{"formula": "tetragonal Rh2VSn", "sg": "I4/mmm", "case": "on the r2SCAN structure", "xc": "RPA", "remark": "from white Sn", "E_form [eV atom⁻¹]": -0.5}
{"formula": "monoclinic sodium nickel oxide", "xc": "r²SCAN+D4", "E_form [eV atom⁻¹]": -1.4}
{"formula": "tetragonal lanthanum dicarbide", "sg": "I4/mmm", "xc": "RPBE", "E_form [eV atom⁻¹]": -0.2, "measured": "formation enthalpy = -17 kcal/mol (298 K)"}
{"formula": "orthorhombic CuSe3Br", "sg": "Pmna", "xc": "LDA", "E_form [eV atom⁻¹]": -0.1}
{"formula": "rhombohedral titanium trifluoride", "xc": "r²SCAN+rVV10", "E_form [eV atom⁻¹]": -3.7, "measured": "formation enthalpy = -1435 kJ/mol, or -3.718 eV/atom (298 K)"}
{"formula": "orthorhombic Cs2MgGe3Se8", "sg": "P212121", "xc": "vdW-DF3-opt2", "E_form [eV atom⁻¹]": -0.7}
{"formula": "monoclinic SeCl4 (selenium tetrachloride)", "sg": "C2/c", "xc": "BEEF-vdW", "E_form [eV atom⁻¹]": -0.5, "measured": "formation enthalpy = -183 kJ/mol, or -0.379 eV/atom (298 K)"}
{"formula": "Y2Fe14B", "sg": "P42/mnm", "xc": "PBE+D3", "E_form [eV atom⁻¹]": -0.1}
{"formula": "shandite Co3Sn2S2", "xc": "vdW-DF3-opt2", "E_form [eV atom⁻¹]": -0.4}
{"formula": "Pb2NbO2(SeO3)2Cl", "sg": "P21", "xc": "HSEsol", "E_form [eV atom⁻¹]": -1.5}
{"formula": "zincblende magnesium sulfide", "xc": "r2SCAN", "E_form [eV atom⁻¹]": -1.7, "measured": "MgS (Fm-3m): formation enthalpy = -346 kJ/mol (298.15 K)"}
{"formula": "tetragonal LaNiO2", "sg": "P4/mmm", "xc": "revPBE", "E_form [eV atom⁻¹]": -2.0}
{"formula": "orthorhombic HoAu3", "sg": "Pmmn", "xc": "HSE06+D3", "E_form [eV atom⁻¹]": -0.8}
{"formula": "type-I clathrate Ba4Cu3Ge20", "xc": "LAK", "E_form [eV atom⁻¹]": -0.2}
{"formula": "rock-salt holmium nitride", "xc": "HSE06+D3", "E_form [eV atom⁻¹]": -2.0, "measured": "formation enthalpy = -356 kJ/mol (rock salt)"}
{"formula": "hexagonal lanthanum oxysulfide", "xc": "rVV10", "E_form [eV atom⁻¹]": -3.3, "measured": "formation enthalpy = -1724 kJ/mol, or -3.573 eV/atom (powder, average of compiled experimental values)"}